Calculations on Ba2YAg5S6 (C2/m) with DFT-r2SCAN yield a volume of 23.3 Å³ per atom.

With DFT-HSE06, we obtain for Zn3GeN (Pm-3m, #221) a volume of 14.4 Å³ per atom.

Calculations on ScCo2Ag (P4/mmm) with MACE-MPA-0 (machine-learned potential) yield a volume of 14.5 Å³ per atom.

With DFT-HSE06, we obtain for TaIrTiAl (F-43m) (remark: not the ground state) a volume of 15.6 Å³ per atom.

Calculations on Cs2Na3LiAsP (Pm, #6) with r2SCAN+D3(BJ) yield a volume of 30.3 Å³ per atom.

With DFT-PBEsol, we obtain for K2SnSe3 (P-1) a volume of 32.8 Å³ per atom.

With r2SCAN-L, we obtain for WAs (P4/nmm, #129) a volume of 16.0 Å³ per atom.

With PET-OMat-S (machine-learned potential), we obtain for LiFeCl4 (I-4, #82) (remark: doubtful: it relaxed to a cell whose proportions differ from the given one's by over 8%) a volume of 30.3 Å³ per atom.

With DFT-PBEsol, we obtain for Hf2Si (I4/mcm) (+2% uniaxial strain along [110]) a volume of 18.4 Å³ per atom.

With Stillinger-Weber (force field), we obtain for Cd2HgZnSe4 (P-4m2, #115) a volume of 26.5 Å³ per atom.

With SevenNet-l3i5 (machine-learned potential), we obtain for V2Mn3Si (R-3m, #166) a volume of 12.2 Å³ per atom.

Experiment gives unstrained Nb3B4 (Immm) a volume of 10.97 Å³/atom (diffraction). Calculations on Nb3B4 (Immm, #71) (under biaxial strain of -1.6% in the (100) plane) with DFT-r2SCAN yield a volume of 10.2 Å³ per atom.